| compound | symmetry | system | observed | method | remark | result |
|---|---|---|---|---|---|---|
| Pb$_7$Se$_3$Te$_4$ | R3m | - | - | MACE-MPA-0 (machine-learned potential) | - | elastic constant C44 30.75 GPa; Poisson's ratio (Hill average) 0.277; longitudinal speed of sound in a polycrystal 2.954 km/s; transverse speed of sound in a polycrystal 1.640 km/s; elastic Debye temperature 169.3 K |
| Bi$_2$Nb$_6$Zn | P$\bar{6}$2m | - | - | PET-MAD-S 1.6 (machine-learned potential) | - | bulk modulus 130 GPa |
| Al$_4$NiRh$_2$ | R$\bar{3}$m | under biaxial strain of -4.5% in the (0001) plane, other dimensions fixed | - | r2SCAN | - | density of states within about 0.2 eV of the Fermi level 0.230 states/eV per atom; energy relative to the unstrained cell 80.95 meV/atom; mean in-plane stress, positive in tension -22.65 GPa |
| AlCr$_4$ | I4/m | - | - | HSE06 | - | volume 12 Å³ per atom |
| GeMn$_4$Te$_5$ | R$\bar{3}$m | - | - | optB88-vdW | not the ground state | density of states within about 0.2 eV of the Fermi level 0.580 states/eV per atom; spin polarisation near the Fermi level -20.64 %; largest spin moment on one atom 4.172 μB |
| O$_6$Sb$_2$Te | Cmce | - | - | TASK | - | hole mass (harmonic mean over directions) 1.700 m_e; median energy of the optical transitions 7.932 eV |
| O$_8$Si$_3$Sn | C2 | ε$_{biax}$ = +1.5% in the (001) plane | - | PBEsol | - | static dielectric constant 5 |
| CoPdSi | P4/nmm | - | - | MACE-MPA-0 (machine-learned potential) | - | shear modulus (Hill average) 56.90 GPa; Young's modulus (Hill average) 153.0 GPa; elastic constant C11 257.3 GPa; elastic constant C12 148.6 GPa; elastic constant C13 105.6 GPa; elastic constant C33 247.0 GPa |
| dinickel boride | I4/mcm | - | band gap 0 eV (metallic, no gap) | SCAN+rVV10 | - | calculated band gap 0.0 eV |
| F$_6$HfInNa | P312 | - | - | PET-OMat-S (machine-learned potential) | - | shear modulus (Hill average) 7.38 GPa; Young's modulus (Hill average) 19.77 GPa; elastic constant C11 38.87 GPa; elastic constant C12 23.07 GPa; elastic constant C13 14.03 GPa; elastic constant C33 20.25 GPa |
| F$_6$Li$_2$V | P$\bar{3}$1m | - | - | PBEsol+SOC | - | density of states within about 0.2 eV of the Fermi level 0.784 states/eV per atom; largest spin moment on one atom 0.961 μB; largest orbital moment on one atom, in size 0.097 μB |
| B20-type manganese monogermanide | - | - | ordered moment 1.81 μB (for Mn, in a model of a helix of constant moment, at 1.8 K, by neutron diffraction, on a powder) | HSE06 | - | density of states within about 0.2 eV of the Fermi level 0.429 states/eV per atom; spin polarisation near the Fermi level -5.92 %; largest spin moment on one atom 3.128 μB |